Benchmark for C15 NaPt2 (Fd-3m)

Lattice constant a: calculated: GGA-PBEsol 7.476 Å; r²SCAN 7.508 Å; GGA-PBE 7.576 Å | expt.: 7.48 Å (C15 Cu2Mg type); 7.482 Å (diffraction)
Volume: calculated: PET-OMAD-S (machine-learned potential) 17.42 Å³/atom; r²SCAN 17.62 Å³/atom; GGA-PBE 18.14 Å³/atom; r2SCAN+SOC 17.59 Å³/atom; optB88-vdW 18.14 Å³/atom; HSE 17.63 Å³/atom; DFT-LDA 16.89 Å³/atom; PET-OMat-S (machine-learned potential) 18.15 Å³/atom; AM05 17.38 Å³/atom; PET-MAD-S 1.6 (machine-learned potential) 17.55 Å³/atom; r2SCAN+rVV10 17.41 Å³/atom; SevenNet-l3i5 (machine-learned potential) 18.23 Å³/atom; rev-vdW-DF2 17.82 Å³/atom; GGA-PBEsol 17.43 Å³/atom | expt.: 17.45 Å³/atom (diffraction)